CaCu₂Te₂ (No. 164) was studied in PBEsol, where its reciprocal of the direction-averaged inverse hole effective mass equals 0.211 mₑ.
Within AM05, V2N (P42/mnm) is found to have a V/N of 10.4 A^3/atom.
PuFe₂ (No. 194) was studied in TASK (remark: doubtful: the cells may be in different spin or electronic states, so their differences needn't come from the stated change), where its density of states within about 0.4 eV of the Fermi energy equals 2.181 states/eV per atom.
As measured, unstrained ZnSnO3 (R-3) has an optical gap of 3.7 eV (at an unstated temperature, by optical absorption). Within PBE0@PBE, ilmenite zinc metastannate (+0.5% uniaxial deformation along [0001]) is found to have a calculated band gap of 4.03 eV.